Simulation summary

hexagonal BN in P6̄m2 by LDA -> near-Fermi-level density of states (DOS, window half-width ≈ 0.2 eV) 0.209 states/eV per atom, mean Fermi speed 8.773 10⁵ m/s, total energy with respect to the P63/mmc structure 2484 meV atom⁻¹
Y3Ir2Ga2Sb2 in C2/m by PBE -> near-Fermi-level density of states (DOS, window half-width ≈ 0.2 eV) 0.444 states/eV per atom
cubic LuAu₂In in Fm3̄m by RPBE -> near-Fermi-level density of states (DOS, window half-width ≈ 0.2 eV) 0.424 states/eV per atom, mean Fermi speed 9.013 10⁵ m/s
Pb2ZrNbO6 in P4/mmm by PBE -> near-Fermi-level density of states (DOS, window half-width ≈ 0.2 eV) 0.334 states/eV per atom
orthorhombic ordered Hf₀.₅Ti₀.₅MoSi₂ in Pmm2 by PW91 -> near-Fermi-level density of states (DOS, window half-width ≈ 0.2 eV) 0.549 states/eV per atom
monoclinic ordered Zr₀.₅Ti₀.₅SeTe in P2/m, -1.6% isotropic strain within the (001) plane by LAK -> near-Fermi-level density of states (DOS, window half-width ≈ 0.2 eV) 0.234 states/eV per atom
hexagonal LaIr₃Pb₂ in P6/mmm by r²SCAN+rVV10 -> near-Fermi-level density of states (DOS, window half-width ≈ 0.2 eV) 0.500 states/eV per atom
beta-FeB in Pnma, +2% biaxial strain in the (001) plane, other dimensions held by PBE -> near-Fermi-level density of states (DOS, window half-width ≈ 0.2 eV) 0.832 states/eV per atom, spin polarization P close to the Fermi level -62.93 %, largest single-site spin moment (m_max) 1.317 Bohr magnetons, mean in-plane normal stress in the tension-positive convention 11.87 GPa [expt.: unstrained FeB (Pnma): ordered moment = 1.1 μB (for Fe, 4 K, magnetisation)]
hexagonal Ag₃Ni₂In in P6̄m2, +2% isotropic strain within the (0001) plane by r2SCAN -> near-Fermi-level density of states (DOS, window half-width ≈ 0.2 eV) 0.583 states/eV per atom, mean in-plane normal stress in the tension-positive convention 2.703 GPa
α-Pt₂Si by PBE -> near-Fermi-level density of states (DOS, window half-width ≈ 0.2 eV) 0.255 states/eV per atom, mean Fermi speed 10.40 10⁵ m/s
rhombohedral NaTiNCl in R3m by PBE (remark: doubtful) -> near-Fermi-level density of states (DOS, window half-width ≈ 0.2 eV) 0.290 states/eV per atom, spin polarization P close to the Fermi level 57.77 %
tetragonal Pt₆BiSb in I4mm by r2SCAN (remark: doubtful) -> near-Fermi-level density of states (DOS, window half-width ≈ 0.2 eV) 0.205 states/eV per atom
monoclinic ordered Zr₀.₅Ti₀.₅WSi₂ in Pm, +1.5% isotropic strain within the (001) plane by PBE -> near-Fermi-level density of states (DOS, window half-width ≈ 0.2 eV) 0.669 states/eV per atom, strain energy 6.259 meV atom⁻¹, mean in-plane normal stress in the tension-positive convention 4.370 GPa
tetragonal CoPtNi₂Al₄ in I4/mmm, -0.5% isotropic strain within the (001) plane by PBEsol -> near-Fermi-level density of states (DOS, window half-width ≈ 0.2 eV) 0.527 states/eV per atom, spin polarization P close to the Fermi level -22.71 %, largest single-site spin moment (m_max) 0.734 Bohr magnetons
TiGaO3 in R3c by PBEsol -> near-Fermi-level density of states (DOS, window half-width ≈ 0.2 eV) 0.564 states/eV per atom, spin polarization P close to the Fermi level 96.69 %, largest single-site spin moment (m_max) 0.843 Bohr magnetons
Fe3Sn in Pm-3m by r2SCAN -> near-Fermi-level density of states (DOS, window half-width ≈ 0.2 eV) 0.404 states/eV per atom, mean Fermi speed 5.543 10⁵ m/s, spin polarization P close to the Fermi level -16.21 %, largest single-site spin moment (m_max) 2.768 Bohr magnetons [expt.: Fe3Sn (P63/mmc): ordered moment = 2.2 μB (for Fe, saturation magnetisation)]
hexagonal RhAl₃ in P6̄m2 by PBE -> near-Fermi-level density of states (DOS, window half-width ≈ 0.2 eV) 0.486 states/eV per atom
hexagonal ordered Ta₀.₂Nb₀.₈N in P6̄m2, +2.4% isotropic strain within the (112̄0) plane by PBEsol -> near-Fermi-level density of states (DOS, window half-width ≈ 0.2 eV) 0.084 states/eV per atom, strain energy 27.71 meV atom⁻¹, mean in-plane normal stress in the tension-positive convention 17.18 GPa
rhombohedral Li₃Nb₂Ir₃B in R3m by LDA -> near-Fermi-level density of states (DOS, window half-width ≈ 0.2 eV) 0.533 states/eV per atom
tetragonal Cu₃In₄ in I4/mmm by PBEsol -> near-Fermi-level density of states (DOS, window half-width ≈ 0.2 eV) 0.364 states/eV per atom
Mo3Ge2Si4 in Fmm2 by PBEsol -> near-Fermi-level density of states (DOS, window half-width ≈ 0.2 eV) 0.106 states/eV per atom
YGa2InN4 in I-4m2, on the lattice of YSc2InN4 by LDA (remark: doubtful) -> near-Fermi-level density of states (DOS, window half-width ≈ 0.2 eV) 0.046 states/eV per atom
monoclinic CoPd in Pm by PBE -> near-Fermi-level density of states (DOS, window half-width ≈ 0.2 eV) 1.007 states/eV per atom, spin polarization P close to the Fermi level -72.64 %, largest single-site spin moment (m_max) 1.921 Bohr magnetons [expt.: CoPd (phase not stated): ordered moment = 2 μB (for Co, neutron diffraction)]
trigonal NbVN₂ in P3m1, -1% isotropic strain within the (0001) plane by PBE -> near-Fermi-level density of states (DOS, window half-width ≈ 0.2 eV) 0.370 states/eV per atom, strain energy 4.217 meV atom⁻¹, mean in-plane normal stress in the tension-positive convention -6.753 GPa